DFT results

[DFT (r2SCAN)] Cu2RuHf3 in No. 123: E_form = -0.35 eV/atom
[r2SCAN+D3(BJ)-ATM] Al2NP in Pmc21: average electron effective mass = 0.26 m0
[r2SCAN+rVV10] Ni9FeZr2 in No. 123, neutral iron vacancy, 48-atom cell, from the pure elements (remark: doubtful: it includes the strain energy of another functional's geometry): formation energy E_f = 2.09 eV
[HSEsol] GaTi8C4 in No. 87, zirconium atom occupying a titanium lattice site (site 2 of 2), 6.25% Zr: DOS near EF (about ±0.4 eV) = 0.393 states/eV per atom
[DFT-PBEsol] CdNa2SiSe4 in No. 82, (100) facet, 16.7 Å film: theoretical minimum vertical band gap = 1.949 eV
[DFT (r2SCAN)] YNaSSe in No. 160, (11-20) facet, 6.0 Å film: conduction band minimum below the vacuum level = 2.81 eV
[DFT (r2SCAN)] FeGa3Cu4S8 in No. 5: crystallographic density Dx = 4.343 g/cm^3, mean nearest-neighbour distance = 2.283 angstrom, unit-cell edge length a = 7.507 angstrom, lattice parameter b = 10.52 angstrom, cell parameter along the c axis = 7.508 angstrom, conventional unit-cell parameter β = 90.06 deg
[r2SCAN+D3(BJ)] ordered BiSbS1.5Te1.5 in No. 10, 2D sheet, 2 layers: ionisation energy = 5.16 eV
[HSE06+D3(BJ)] TaHfTiSe6 in No. 1, neutral selenium vacancy (next to 2 Hf and 1 Ta), 36-atom cell: DOS near EF (about ±0.4 eV) = 0.301 states/eV per atom
[optB88-vdW] Sn7GeSi6 in No. 160, indium atom occupying a tin lattice site (site 6 of 7), 1 in 21: DOS near EF (about ±0.4 eV) = 0.133 states/eV per atom
[r2SCAN+rVV10] MnCuGa in P-62m, (10-10) surface, 8.1 Å film: net spin moment = 1.35 μB per atom
[HISS] Ge8Sn4SeSTe10 in No. 8 (remark: doubtful: the cells may differ in a second way, such as a distortion that only some of them made, so their differences needn't come from the stated change): average electron effective mass = 0.15 m0
[r2SCAN+rVV10] HCrO2 in Cc, neutral H vacancy, 32-atom cell, from the pure elements: formation energy E_f = 1.66 eV
[TASK] Na3H2I in No. 71: harmonic average of the effective mass of holes over crystal directions = 1.915 m0
[MACE-MPA-0 (machine-learned potential)] CsCl-type LaAg in Pm-3m: E_form = -0.28 eV/atom
[DFT (r2SCAN)] GaY4N3 in No. 194, neutral native nitrogen interstitial, 48-atom cell: largest displacement magnitude among host-lattice atoms = 0.128 angstrom
[LMBJ] rock-salt lead selenide: theoretical maximum gap around the Fermi energy = 0.952 eV, theoretical energy of the lowest unoccupied state relative to the highest occupied state = 0.952 eV; vs expt.: band gap 0.27 eV (powder, diffuse reflectance)
[SOGGA] cesium manganese bromide in No. 194 (remark: not the ground state): mean atomic volume = 31.1 Å3/atom; vs expt.: volume 32.76 Å³/atom (diffraction)
[DFT (r2SCAN)] andalusite (Al2SiO5), tellurium atom occupying a silicon lattice site, 1 in 4: substitution energy = 8.30 eV
[r2SCAN+D3(BJ)+SOC] NbBe12 in No. 139, neutral beryllium-on-niobium antisite defect, 52-atom cell: DOS near EF (about ±0.4 eV) = 0.161 states/eV per atom
[r2SCAN+SOC] BiInAg in No. 216, (110) facet, 9.6 Å film: theoretical Eg = 0.00 eV
[r2SCAN+SOC] InCuAu3 in No. 14, (001) facet, 12.5 Å film: theoretical Eg = 0.00 eV
[MACE-MPA-0+D3(BJ) (machine-learned potential)] SrZnOTe in P21, Cd substituting for Zn, 1 in 8: substitution energy = 0.31 eV
[DFT-PBEsol] U2Ni12P7 in P-6, Hf substituting for U (18-fold site), 1 in 4 (remark: doubtful): substitution energy = -0.79 eV
[DFT (r2SCAN)] AlGa5N6 in No. 25: unit-cell edge length a = 3.166 angstrom, lattice parameter b = 9.499 angstrom, cell parameter along the c axis = 4.474 angstrom
[hybrid DFT (HSE06)] HgZn3S3Te in P3m1, (11-20) surface, 10.0 Å film: theoretical minimum vertical band gap = 1.903 eV
[hybrid DFT (HSE06)] molybdenum digermanide in No. 180, (0001) facet, 13.5 Å film: theoretical Eg = 0.00 eV; vs expt.: bulk MoGe2 (phase not stated): band gap 0 eV (metallic, no gap)
[HSE12] CoFeTe4 in No. 10, 2D sheet, 2 layers: highest spin moment of any atom = 2.969 μ_B
[hybrid DFT (HSE06)] MnInF3 in No. 12 (remark: not the ground state): minimum distance between any two atoms = 2.034 angstrom
[SevenNet-l3i5 (machine-learned potential)] Pb3SnMgSe5 in No. 8: compression modulus = 46 GPa
[MACE-MPA-0+D3(BJ) (machine-learned potential)] GaAgP2S6 in No. 5: compression modulus = 35 GPa
[SCAN+rVV10] SnRa2 in No. 225, (111) facet, 4.9 Å film: conduction band minimum below the vacuum level = 2.19 eV